1. TiSnS4 (C2/m), sheet, 2 layers: PBE+D3(BJ) work function 6.3 eV
2. bcc Fe (Im-3m), (001) surface, 7.0 Å film: DFT-PBEsol work function 4.0 eV [measured: work function = 4.68 eV (bcc, single crystal, (001) face)]
3. hafnium titanium nitride (HfTi₂N₃) (Immm), (001) surface, 4.6 Å slab: DFT-PBE work function 3.4 eV
4. zirconium titanium nitride (Zr₂TiN₃) (P-3m1), (10-10) surface, 5.5 Å slab: DFT-PBE work function 3.6 eV
5. zirconium silicon selenide (100) surface (P4/nmm), 5.4 Å slab: SCAN work function 4.5 eV
6. molybdenum diphosphide (100) surface (C2/m), 14.7 Å slab: DFT-PBEsol work function 4.7 eV
7. Si₃C (11-20) surface (P3m1), 10.1 Å slab: DFT-PBEsol work function 4.7 eV
8. potassium hexachloromolybdate(IV) (Fm-3m), (111) surface, 22.5 Å slab: DFT-PBEsol work function 5.1 eV
9. tungsten silicide, (001)-cut slab, ca. 8 Å thick, outermost silicon exchanged for arsenic: DFT-PBE work function 4.9 eV
10. MgPb intermetallic (Pmma), (100) surface, 8.0 Å slab: DFT-r2SCAN work function 3.7 eV
11. TiSnS₂Se₂ (Pm), two-dimensional (2D) nanosheet, 1-layer-thick film: PBE+D3(BJ) (remark: doubtful) work function 5.7 eV
12. lanthanum iridium germanide (LaIrGe₃) (I4mm), (100) surface, 4.5 Å slab: revPBE work function 4.0 eV
13. anti-rutile dititanium nitride (100) surface, 7.4 Å slab: DFT-PBE work function 3.3 eV
14. Ru₂PSb (100) surface (Pmn2₁), 4.7 Å slab: DFT-PBEsol work function 4.7 eV
15. V2RuFe (P4/mmm), (110) surface, 8.3 Å film: DFT-PBE work function 4.3 eV
16. TiCoNi₂Al₂ intermetallic (Amm2), (010) surface, 8.3 Å slab: DFT (LDA) work function 4.5 eV
17. 1T-NbSe2 (P-3m1), sheet, 1 layer: DFT-r2SCAN work function 5.0 eV [measured: NbSe2 (P63/mmc): work function = 5.9 eV]
18. ZrTiSi2 (Pmc21), (010) surface, 10.3 Å film: BLYP work function 3.1 eV
19. ZrGa3 (I4/mmm), (100) surface, 7.8 Å film: DFT-PBE work function 4.2 eV
20. scandium indium nitride (ScInN₂) (C2/m), (010) surface, 4.9 Å slab: DFT-PBE work function 4.1 eV
21. 1T-tantalum disulphide, two-dimensional (2D) nanosheet, layer count 3: DFT (LDA) work function 5.4 eV [measured: TaS2 (P-3m1): work function = 5.2 eV]
22. strontium copper oxide (Sr₂CuO₄) (I4/mmm), (001) surface, 18.3 Å slab: DFT-r2SCAN (remark: doubtful) work function 3.8 eV
23. ScSbSe₂Te (R3m), two-dimensional (2D) nanosheet, layer count 3: DFT-r2SCAN (remark: doubtful) work function 3.7 eV
24. TaWSe4 (C2/m), sheet, 1 layer: PBE+D3(BJ) work function 5.3 eV